{"compound": "La₄InTe₂Se", "space_group": "P2/m", "method": "r2SCAN+rVV10", "second-order elastic constant C11 [GPa]": 93.4, "second-order elastic constant C12 [GPa]": 33.8, "second-order elastic constant C13 [GPa]": 42.8, "second-order elastic constant C22 [GPa]": 84.4, "second-order elastic constant C23 [GPa]": 50.1, "second-order elastic constant C33 [GPa]": 80.7}
{"compound": "holmium iridium oxide (Ho₅Ir₂O₁₂)", "space_group": "C2/m", "method": "hybrid DFT (HSE06)", "remark": "4f moments left out", "magnitude of the largest Ir magnetic moment within atomic spheres [μB]": 0.69, "magnitude of the largest O magnetic moment within atomic spheres [μB]": 0.15}
{"compound": "intermetallic CaLaNiAu", "space_group": "Amm2", "method": "DFT (r2SCAN)", "Au 5d orbital occupancy per atom": 9.7, "centroid of the occupied Au 5d PDOS (EF = 0) [eV]": -5.10}
{"compound": "CsMnTiOF₅", "space_group": "Imma", "method": "r2SCAN+U shifted to the HSE06 gap", "static refractive index n(0)": 1.66, "electronic contribution to the dielectric constant": 2.75, "refractive index at a wavelength of 589 nm": 1.70, "optical anisotropy Δn in the long-wavelength limit": 0.245, "optical birefringence at 589 nm": 0.290, "Abbe value": 23}
{"compound": "AlB₁₂C₂", "space_group": "Cm", "method": "DFT (r2SCAN)", "effective hole mass along a direction 2° from the a axis [m_0]": 0.36, "hole mass along the b-axis [m_0]": 0.56, "hole effective mass at 2° from the normal to the ab plane [m_0]": 1.2}
{"compound": "BaPd4In6", "space_group": "P-6m2", "method": "DFT (r2SCAN)", "optical dielectric constant (real part, 633 nm)": -13, "imaginary dielectric function ε2(633 nm)": 14}
{"compound": "C₁₄H₉Cl₂NO₅", "space_group": "P1̄", "method": "r2SCAN+rVV10 shifted to the HSE06 gap", "static refractive index n(0)": 1.81, "electronic contribution to the dielectric constant": 3.27, "refractive index at a wavelength of 589 nm": 1.88, "optical anisotropy Δn in the long-wavelength limit": 0.330, "optical birefringence at 589 nm": 0.406, "Abbe value": 13}
{"compound": "silver hafnium fluoride (Ag₄HfF₁₀)", "space_group": "I4/m", "method": "hybrid DFT (HSE06)", "magnitude of the largest Ag magnetic moment within atomic spheres [μB]": 0.35, "magnitude of the largest F magnetic moment within atomic spheres [μB]": 0.19}
{"compound": "BaRh₃GeB", "space_group": "Cmcm", "method": "DFT (r2SCAN)", "CIE 1976 lightness": 75, "CIE a*": 0.00, "b* (CIELAB color)": 2, "colour coordinate C* (CIELAB)": 2}
{"compound": "cesium zinc hydride (Cs₃ZnH₅)", "space_group": "I4/mcm", "method": "DFT (r2SCAN)", "atomic volume [A^3/atom]": 23}
{"compound": "Li3RhH4", "space_group": "Cmcm", "method": "r2SCAN shifted to the HSE06 gap", "energy at which direct absorption first reaches 10 per micrometre [eV]": 1.20, "photovoltaic efficiency limit of a 0.5 μm film from direct optical transitions [%]": 28.4}
{"compound": "Li₂Sc₂PdPtAl₂", "space_group": "P4̄m2", "method": "DFT (r2SCAN)", "unscreened Drude plasma energy [eV]": 3.73, "smallest principal Drude plasma energy ħω_p [eV]": 3.62, "first (lowest) plasmon energy [eV]": 1.22, "width of the transparent window on the high-energy side of the plasmon [eV]": 0.00, "total solar absorptance of an opaque surface [%]": 53, "daylight transmission at 10 nm thickness [%]": 26}
{"compound": "titanium manganese rhodium silicide (TiMnRhSi)", "space_group": "F4̄3m", "method": "DFT (r2SCAN)", "shear modulus G [GPa]": 133, "Young modulus [GPa]": 337, "Poisson's coefficient ν": 0.27, "crystal density [g/cm^3]": 7.73, "B [GPa]": 240, "universal anisotropy index A^U": 0.02}
{"compound": "intermetallic ScMn₄Al₈", "space_group": "I4/mmm", "method": "DFT (r2SCAN)", "remark": "metallic, and in good metals electrons carry most of the heat", "B/G": 1.17, "vl [km/s]": 7.18, "sound velocity vT (shear mode) [km/s]": 4.54, "average sound speed v_avg [km/s]": 5.00, "Debye temp. [K]": 603, "minimum lattice thermal conductivity κ_min [W/m·K]": 1.5}
{"compound": "intermetallic MgCu₂Ga₄", "space_group": "C2/m", "method": "DFT (r2SCAN)", "N_3d(EF) of Cu in states/(eV·Cu atom)": 0.096, "N_4s(EF) of Ga in states/(eV·Ga atom)": 0.083, "N_4p(EF) of Ga in states/(eV·Ga atom)": 0.28}
{"compound": "cobalt vanadium bromide (CoVBr₆)", "space_group": "C2/m", "method": "r2SCAN+U+rVV10", "electron effective mass mn* (density of states) [m_0]": 3.3, "effective density of states at the conduction band edge at 300 K [per cm³]": 1.5e+20, "energy distance to the next-lowest conduction band with the same spin orientation [eV]": 0.02, "effective hole mass [m_0]": 2.1, "mh* (DOS) [m_0]": 3.1, "effective density of states for holes at T = 300 K [per cm³]": 1.4e+20}
{"compound": "FrTi2Cl7", "space_group": "P21/m", "method": "r2SCAN+U+rVV10 shifted to the HSE06 gap", "static refractive index n(0)": 1.86, "electronic contribution to the dielectric constant": 3.44, "refractive index at a wavelength of 589 nm": 1.91, "optical anisotropy Δn in the long-wavelength limit": 0.100, "optical birefringence at 589 nm": 0.131, "Abbe value": 18}
{"compound": "NH₄N₂SO₂F₅", "space_group": "P2₁/m", "method": "r2SCAN+rVV10", "O 2p orbital occupancy per atom": 4.5, "O 2p-band center vs. VBM (occupied states) [eV]": -2.46, "F 2p orbital occupancy per atom": 5.3, "F 2p-band center vs. VBM (occupied states) [eV]": -4.95}
{"compound": "intermetallic CaLaZn₄", "space_group": "Immm", "method": "DFT (r2SCAN)", "magnitude of e²qQ/h at the La site [MHz]": 36.8, "highest zero-field quadrupole resonance frequency of the La nuclei [MHz]": 7.84, "electric field gradient Vzz at Zn [×10²¹ V/m²]": 8.13, "ηQ(Zn)": 0.04, "magnitude of e²qQ/h at the Zn site [MHz]": 24.0, "highest zero-field quadrupole resonance frequency of the Zn nuclei [MHz]": 7.19}
{"compound": "intermetallic Ta₂CrAl₃", "space_group": "R3̄m", "method": "DFT (r2SCAN)", "N(EF) with SOC [per eV per atom]": 0.49, "cohesive energy with SOC [eV per atom]": 5.15}
{"compound": "Sc₄Se₂S", "space_group": "Cmmm", "method": "DFT (r2SCAN)", "Sc 3d orbital occupancy per atom": 2.0, "centroid of the occupied Sc 3d PDOS (EF = 0) [eV]": -2.65, "Se 4p orbital occupancy per atom": 4.7, "centroid of the occupied Se 4p PDOS (EF = 0) [eV]": -5.37, "S 3p orbital occupancy per atom": 4.7, "centroid of the occupied S 3p PDOS (EF = 0) [eV]": -5.66}
{"compound": "intermetallic CaNi₅", "space_group": "Imma", "method": "DFT (r2SCAN)", "ρλ product along the least favorable axis [×10⁻¹⁶ Ω m²]": 12.4, "spin polarization of the current [%]": 19}
{"compound": "intermetallic LaRuGa₅", "space_group": "P4/mmm", "method": "DFT (r2SCAN)", "second-order elastic constant C11 [GPa]": 170, "second-order elastic constant C12 [GPa]": 35.3, "second-order elastic constant C13 [GPa]": 55.5, "second-order elastic constant C33 [GPa]": 156, "second-order elastic constant C44 [GPa]": 58.2, "second-order elastic constant C66 [GPa]": 42.2}
{"compound": "potassium strontium iridium hydride (KSr₂IrH₈)", "space_group": "P3̄m1", "method": "DFT (r2SCAN)", "atomic volume [A^3/atom]": 13}
{"compound": "Y2Cr2O7", "space_group": "I41/a", "method": "r2SCAN+U", "B/G": 2.10, "vl [km/s]": 8.01, "sound velocity vT (shear mode) [km/s]": 4.32, "average sound speed v_avg [km/s]": 4.82, "Debye temp. [K]": 642, "minimum lattice thermal conductivity κ_min [W/m·K]": 1.9}
{"compound": "FeRh4Ge2", "space_group": "R-3m", "method": "DFT (r2SCAN)", "formation energy per atom [eV per atom]": -0.5}
{"compound": "NaLiGaI3", "space_group": "P21/m", "method": "r2SCAN+rVV10", "Li–I nearest-neighbor distance [Å]": 2.73, "Ga–I nearest-neighbor distance [Å]": 3.12, "Na–I nearest-neighbor distance [Å]": 3.17}
{"compound": "cobalt manganese tin oxide (Co₃Mn₃Sn₂O₁₆)", "space_group": "Cm", "method": "r2SCAN+U", "slope of Eg versus pressure [meV/GPa]": -1.7, "calculated volumetric deformation potential of the energy gap [eV]": 0.25, "calculated slope of the minimum direct gap vs. ln(V/V0) [eV]": 0.35, "logarithmic derivative of the magnetic moment with respect to volume": 0.57, "B [GPa]": 146}
{"compound": "CsVHP3O10", "space_group": "C2/c", "method": "r2SCAN+U", "electron effective mass mn* (density of states) [m_0]": 15, "effective density of states at the conduction band edge at 300 K [per cm³]": 1.5e+21, "energy distance to the next-lowest conduction band with the same spin orientation [eV]": 1.25, "effective hole mass [m_0]": 24, "mh* (DOS) [m_0]": 14, "effective density of states for holes at T = 300 K [per cm³]": 1.4e+21}
{"compound": "intermetallic Sc₃CuGa₂", "space_group": "P3̄m1", "method": "DFT (r2SCAN)", "atomic volume [A^3/atom]": 18}
{"compound": "cesium holmium cadmium telluride (CsHoCdTe₃)", "space_group": "Cmcm", "method": "r2SCAN+rVV10", "Cs 5p orbital occupancy per atom": 6.0, "Cs 5p-band center vs. VBM (occupied states) [eV]": -8.57, "Ho 5d orbital occupancy per atom": 1.9, "Cd 4d orbital occupancy per atom": 10, "Cd 4d-band center vs. VBM (occupied states) [eV]": -8.57, "Te 5s orbital occupancy per atom": 1.8}
{"compound": "titanium(III) oxybromide", "space_group": "Pmmn", "method": "r2SCAN+U+rVV10", "shear modulus G [GPa]": 26.9, "Young modulus [GPa]": 66.5, "Poisson's coefficient ν": 0.24, "crystal density [g/cm^3]": 4.22, "B [GPa]": 31.0, "universal anisotropy index A^U": 4.1, "expt.": "density 4.22 g/cm³ (293 K, pycnometry), bulk modulus 33.7 GPa (orthorhombic layered oxyhalide, ambient-pressure phase, 300 K, synchrotron x-ray powder diffraction)"}